Q: What does PBE give for a substitutional Ga impurity at the Ge site in Sn2GeSTe2 [P3m1, #156] (1/4 substitution)?
A: The a is 4.269 Å, the lattice parameter c is 10.93 Å, the ⟨dNN⟩ (dopant site, 6-fold coordination) is 2.986 Å and the relative change in volume per atom is -0.984 %.

Task: estimate the PBEsol result for Co substituting for Fe in ilmenite TiFeO3 [R-3] (1 in 8).
Answer: a 5.014 Å, lattice parameter c 13.87 Å, ⟨dNN⟩ (dopant site, 6-fold coordination) 2.072 Å and relative change in volume per atom -0.104 %

Q: What does r²SCAN+D3(BJ) give for a substitutional As impurity at the S site (site 1 of 2) in 3R-WS2 (1/24 substitution)?
A: The a is 3.183 Å, the lattice parameter c is 18.35 Å, the ⟨dNN⟩ (dopant site, 3-fold coordination) is 2.533 Å and the relative change in volume per atom is -0.374 %.

Q: What does PBE give for pseudobrookite-type MgTi2O5?
A: The a is 3.755 Å, the b lattice parameter is 9.814 Å, the lattice parameter c is 10.12 Å, the volumetric mass density is 3.564 g cm⁻³, the ⟨dNN⟩ is 1.900 Å and the shortest interatomic distance is 1.814 Å.
In the lab, it shows a = 3.745, b = 9.749, c = 9.991 Å (powder XRD, on the paper's own axes) and a density of 3.66 g/cm³ (theoretical full density).

Task: estimate the PBE result for a substitutional Ge impurity at the Si site in sinoite (Si2N2O) (1/12 substitution).
Answer: a 9.006 Å, b lattice parameter 5.570 Å, lattice parameter c 4.918 Å, ⟨dNN⟩ (dopant site, 4-fold coordination) 1.816 Å and relative change in volume per atom 1.307 %

Task: estimate the PBE result for Sc2MnSe4 [I4_1/amd, #141].
Answer: a 7.886 Å and lattice parameter c 11.13 Å

Task: estimate the PBE result for Zn substituting for Al (site 2 of 2) in InGaAl2N4 [I-4] (1 in 8).
Answer: a 4.611 Å, lattice parameter c 9.202 Å, ⟨dNN⟩ (dopant site, 4-fold coordination) 2.042 Å and relative change in volume per atom 1.035 %

Q: What does PBE give for a substitutional Mg impurity at the Ga site in zinc-blende GaSb [F-43m, #216] (1/16 substitution)?
A: The a is 6.225 Å, the ⟨dNN⟩ (dopant site, 4-fold coordination) is 2.774 Å and the relative change in volume per atom is 0.678 %.

Q: What does PBEsol give for bcc Ag?
A: The a is 3.223 Å, the volumetric mass density is 10.70 g cm⁻³, the ⟨dNN⟩ is 2.792 Å and the average distance between Ag and its 8 nearest neighbours is 2.792 Å.
In the lab, Ag (cubic close-packed, Fm-3m) shows a density of 10.5 g/cm³.

Q: What does PBEsol give for a substitutional Zn impurity at the Zr site in ZrHg3 [Pm-3m, #221] (1/8 substitution)?
A: The a is 4.367 Å, the ⟨dNN⟩ (dopant site, 12-fold coordination) is 3.086 Å and the relative change in volume per atom is -0.178 %.

Task: estimate the LDA result for YScInN3 [P3m1, #156].
Answer: a 3.298 Å and lattice parameter c 7.882 Å

Q: What does PBEsol give for NbVC [P3m1]?
A: The a is 2.999 Å, the lattice parameter c is 4.718 Å, the volumetric mass density is 7.044 g cm⁻³, the ⟨dNN⟩ is 2.076 Å and the shortest interatomic distance is 2.031 Å.

Q: What does PBE give for Sn3SiGeC3 [R3m, #160]?
A: The a is 7.269 Å, the lattice parameter c is 9.170 Å, the volumetric mass density is 5.852 g cm⁻³, the ⟨dNN⟩ is 2.112 Å and the shortest interatomic distance is 1.967 Å.

Task: estimate the PBE result for Ge5Si3 [Cm, #8].
Answer: a 27.16 Å, b lattice parameter 3.983 Å and lattice parameter c 6.883 Å

Q: What does PBE give for beta-RuP4 [P-1, #2]?
A: The a is 4.741 Å, the b lattice parameter is 7.196 Å and the lattice parameter c is 7.575 Å.
In the lab, it shows a = 4.713 Å (diffraction, on the paper's own axes).

Q: What does PBEsol give for a substitutional Ag impurity at the Ti site in TiNbGe2 [Amm2, #38] (with 11.1% silver)?
A: The a is 8.120 Å, the b lattice parameter is 3.282 Å, the lattice parameter c is 4.888 Å, the ⟨dNN⟩ (dopant site, 12-fold coordination) is 2.886 Å and the relative change in volume per atom is 0.583 %.

Q: What does PBEsol give for a substitutional Ti impurity at the Zr site in ZrTaN2 [P-6m2, #187] (1/9 substitution)?
A: The a is 3.028 Å, the lattice parameter c is 5.507 Å, the ⟨dNN⟩ (dopant site, 6-fold coordination) is 2.226 Å and the relative change in volume per atom is -1.049 %.

Task: estimate the PBE result for a substitutional Sb impurity at the Te site (next to 4 Cd) in MgCd2Te3 [P3m1, #156] (1/12 substitution).
Answer: a 4.633 Å, lattice parameter c 11.48 Å, ⟨dNN⟩ (dopant site, 4-fold coordination) 2.816 Å and relative change in volume per atom -0.217 %

Task: estimate the PBEsol result for a substitutional Zr impurity at the Ta site in ScTaC2 [R-3m, #166] (1/7 substitution).
Answer: a 3.190 Å, lattice parameter c 15.80 Å, ⟨dNN⟩ (dopant site, 6-fold coordination) 2.272 Å and relative change in volume per atom 1.252 %

Q: What does r2SCAN give for TaNbP2 [Pc, #7]?
A: The a is 4.712 Å, the b lattice parameter is 4.712 Å and the lattice parameter c is 6.176 Å.

Q: What does PBE give for TaNbC2 [C2/m, #12]?
A: The a is 5.481 Å, the b lattice parameter is 9.499 Å, the lattice parameter c is 5.484 Å, the volumetric mass density is 11.02 g cm⁻³, the ⟨dNN⟩ is 2.231 Å and the β angle of the conventional unit cell is 109.5 deg.

Task: estimate the PBEsol result for D022 TiAl3.
Answer: a 3.815 Å, lattice parameter c 8.559 Å, volumetric mass density 3.433 g cm⁻³, ⟨dNN⟩ 2.698 Å and average distance between Ti and its 12 nearest neighbours 2.810 Å
As measured, it has a = 3.85, c = 8.6 Å (TiAl3 type (DO22)) and a density of 3.4 g/cm³.

Task: estimate the PBEsol result for Al5PAs4 [Cm, #8].
Answer: a 13.22 Å, b lattice parameter 3.988 Å and lattice parameter c 9.764 Å

Task: estimate the LDA result for Pt2NiCu9 [P4/mmm, #123].
Answer: a 3.598 Å and lattice parameter c 10.66 Å